Computed values

r²SCAN+rVV10 run on Cs3Sn4Cl12 (Im-3m) finished: band centre from the Fermi level (filled shells, Cl 3p) = -3.37 eV
r²SCAN+rVV10 run on monoclinic Ba2In2As2P (No. 12) finished: band centre from the Fermi level (filled shells, As 4s) = -9.95 eV, electrons per atom (filled shells, As 4p) = 4.2, band centre from the Fermi level (filled shells, As 4p) = -1.70 eV, electrons per atom (filled shells, P 3p) = 4.4, band centre from the Fermi level (filled shells, P 3p) = -1.58 eV
r²SCAN+rVV10 shifted to the HSE06 gap run on triclinic C14H18N12NiO8 (No. 2) finished: onset of direct absorption at 1 per μm = 4.01 eV, theoretical onset above band gap = 0.33 eV, onset of direct absorption at 10 per μm = 5.13 eV, direct absorption at 589 nm = 0.00 per μm, efficiency of an ideal solar cell 0.5 μm thick by direct absorption = 0.2 %
r²SCAN run on tetragonal Ca2Ir2GeSi (No. 99) finished: reflectance (450 nm) = 39 %, reflectance (550 nm) = 47 %, reflectance (633 nm) = 50 %, reflectance (650 nm) = 51 %
r²SCAN run on tetragonal Mn-Fe-Ir compound MnFe2Ir (No. 123) finished: mean Bader charge (Mn) = 0.70 e, mean Bader charge (Fe) = 0.30 e, mean Bader charge (Ir) = -1.29 e
r²SCAN run on rhombohedral palladium platinum aluminum silicide (Pd3PtAl3Si) (No. 146) finished: quadrupole coupling size (Al) = 5.09 MHz, highest NQR line (Al) = 1.45 MHz, field gradient Vzz (Si) = -2.62 ×10²¹ V/m², field gradient's asymmetry (Si) = 0.00
r²SCAN run on monoclinic nickel germanide (Ni7Ge8) (No. 10) finished: elastic constant (C11) = 275 GPa, elastic constant (C12) = 114 GPa, elastic constant (C13) = 94.1 GPa, elastic constant (C22) = 246 GPa, elastic constant (C23) = 101 GPa, elastic constant (C33) = 208 GPa
r²SCAN+rVV10 run on orthorhombic lanthanum yttrium telluride (LaYTe3) (No. 63) finished: shear modulus = 22.0 GPa, Young's modulus = 58.0 GPa, Poisson ratio = 0.32, density = 6.03 g/cm³, hydrostatic bulk modulus = 52.6 GPa, universal anisotropy index = 0.96
r²SCAN+rVV10 run on trigonal Hg3PCl3 (No. 164) finished: formation energy = -0.62 eV/atom
r²SCAN run on tetragonal calcium nickel arsenide (CaNi4As3) (No. 123) finished: states at the Fermi level = 0.70 per eV per atom
r²SCAN+rVV10 shifted to the HSE06 gap run on orthorhombic barium strontium bismuth sulfide (Ba3SrBi2S) (No. 71) finished: refractive index at 589 nm (along a) = 3.72, refractive index at 589 nm (along b) = 3.58, refractive index at 589 nm (along c) = 3.67
r²SCAN+U shifted to the HSE06 gap run on monoclinic strontium magnesium cobalt fluoride (SrMgCo2F8) (No. 10) finished: refractive index at long wavelengths = 1.47, electronic permittivity = 2.17, refractive index at 589 nm = 1.48, birefringence at long wavelengths = 0.032, birefringence at 589 nm = 0.034, Abbe number = 81
r²SCAN + SOC run on monoclinic C16H10I2O2 (No. 15) finished: valence spin splitting = 0.00 meV, valence spin splitting coefficient α = 0.00 eV Å, conduction spin splitting = 0.00 meV, conduction spin splitting coefficient α = 0.00 eV Å
r²SCAN run on hexagonal La-Y-Pd-Al compound LaYPd4Al2 (No. 187) finished: wavelength (dip in reflectance) = 500 nm, reflectance (dip in reflectance) = 32 %
r²SCAN+rVV10 run on BaSn4Te5 (Immm) finished: volume = 34.2 Å³/atom
r²SCAN shifted to the HSE06 gap run on orthorhombic K-Cd-Pb-Sn compound K4Cd2PbSn (No. 38) finished: theoretical onset above band gap = 0.30 eV, onset of direct absorption at 10 per μm = 1.43 eV, direct absorption at 589 nm = 70 per μm, efficiency of an ideal solar cell 0.5 μm thick by direct absorption = 2.6 %
r²SCAN+rVV10 run on monoclinic PbC10N2H8Br2 (No. 12) finished: field gradient Vzz (Br) = -10.2 ×10²¹ V/m², field gradient's asymmetry (Br) = 0.43, quadrupole coupling size (Br) = 76.2 MHz, highest NQR line (Br) = 39.2 MHz
r²SCAN + SOC run on Hf3MnB7 (Cmcm) finished: orbital moments (spins along a, Mn) = 0.068 μB, orbital moments (spins along b, Mn) = 0.035 μB
r²SCAN run on tetragonal La-Cu-Zn-Al compound LaCu2ZnAl (No. 119) finished: states at the Fermi level = 0.82 per eV per atom
r²SCAN run on rhombohedral Ca-Y-Ni compound CaY2Ni9 (No. 166) finished: states at the Fermi level per eV per atom of its element (Ca 3d) = 0.20, states at the Fermi level per eV per atom of its element (Y 4d) = 0.34, states at the Fermi level per eV per atom of its element (Ni 3d) = 0.66
r²SCAN run on tetragonal V-Cr-Mn compound V3Cr4Mn (No. 123) finished: permittivity at 633 nm (ε1) = 17, permittivity at 633 nm (ε2) = 26
r²SCAN run on monoclinic Zn3(PO4)2 (zinc phosphate) (No. 14) finished: elastic constant (C44) = 33.8 GPa, elastic constant (C55) = 37.5 GPa, elastic constant (C66) = 52.3 GPa, elastic constant (C15) = -3.8 GPa, elastic constant (C25) = -5.7 GPa, elastic constant (C35) = -13.5 GPa
r²SCAN+rVV10 run on tetragonal barium platinum bromide (BaPtBr4) (No. 119) finished: energy above hull = 101 meV/atom, cohesive energy = 3.71 eV/atom, density = 5.03 g/cm³, formation energy with spin-orbit coupling = -1.318 eV/atom
r²SCAN+U run on triclinic Na4MnSbO6 (No. 1) finished: field gradient Vzz (Mn) = -4.03 ×10²¹ V/m², field gradient's asymmetry (Mn) = 0.59, quadrupole coupling size (Mn) = 32.2 MHz, highest NQR line (Mn) = 9.11 MHz, field gradient Vzz (Sb) = 6.81 ×10²¹ V/m², field gradient's asymmetry (Sb) = 0.30
r²SCAN run on orthorhombic rubidium iron sulfide (RbFe2S3) (No. 63) finished: bulk over shear modulus = 1.63, longitudinal sound speed = 3.21 km/s, transverse sound speed = 1.87 km/s, mean sound speed = 2.07 km/s, Debye temperature = 213 K, minimum lattice thermal conductivity = 0.46 W/(m K)
r²SCAN run on monoclinic strontium cobalt nitride (Sr8Co3N8) (No. 12) finished: volume = 18.8 Å³/atom
r²SCAN run on trigonal NaGd(SO4)2·H2O (No. 154) finished: volume = 11.7 Å³/atom [measured: volume = 11.64 Å³/atom (296 K, diffraction)]
r²SCAN run on cubic V6SiSb (No. 200) finished: field gradient Vzz (V) = -1.72 ×10²¹ V/m², field gradient's asymmetry (V) = 0.71, quadrupole coupling size (V) = 2.16 MHz, highest NQR line (V) = 0.438 MHz, field gradient Vzz (Si) = 0.00 ×10²¹ V/m², field gradient Vzz (Sb) = 0.00 ×10²¹ V/m²
r²SCAN run on ScRu2Be2 (P4/mbm) finished: energy above hull = 2 meV/atom, cohesive energy = 5.32 eV/atom, density = 7.16 g/cm³
r²SCAN+rVV10 run on zincblende manganese telluride finished: distance to the next valence band of its spin = 0.00 eV
r²SCAN+rVV10 run on triclinic C11H18CdO10 (No. 2) finished: energy above hull = 139 meV/atom, cohesive energy = 4.57 eV/atom, density = 1.97 g/cm³
HSE06 run on monoclinic rubidium neptunium vanadium oxide (RbNpV2O8) (No. 12) finished: theoretical least direct gap = 2.89 eV